Calculated properties

Q: What does PBE give for Sc3InN4 in R-3m?
A: The volume is 11.9 Å³ per atom.

Task: estimate the SevenNet-l3i5 (machine-learned potential) result for tetragonal CaGeLi2O4 in I-42m ((001) plane strained biaxially by -0.5%).
Answer: volume 11.3 Å³ per atom
In experiments on unstrained CaGeLi2O4 (I-42m), the volume is 10.89 Å³/atom (diffraction).

Q: What does PBE give for tetragonal Al3As2Sb in I-4m2 ((001) plane strained biaxially by -2%)?
A: The volume is 25.0 Å³ per atom.

Task: estimate the LDA result for cubic AlW3 in Fm-3m.
Answer: volume 15.0 Å³ per atom

Task: estimate the PET-OMat-S (machine-learned potential) result for monoclinic As3Cd2I in C2/c ((001) plane strained biaxially by +4.5%).
Answer: volume 30.0 Å³ per atom
Experimentally, unstrained As3Cd2I (C2/c) has a volume of 26.35 Å³/atom (diffraction).

Q: What does r²SCAN give for CuPt-ordered Ga0.5Al0.5As (+0.75% [0001] uniaxial strain)?
A: The volume is 22.9 Å³ per atom.

Task: estimate the rVV10 result for monoclinic ordered Sn0.5Ge0.5Se0.5Te0.25S0.25 in Pm.
Answer: volume 27.7 Å³ per atom

Task: estimate the PBE+U result for orthorhombic F4KV in Pmmn.
Answer: volume 15.5 Å³ per atom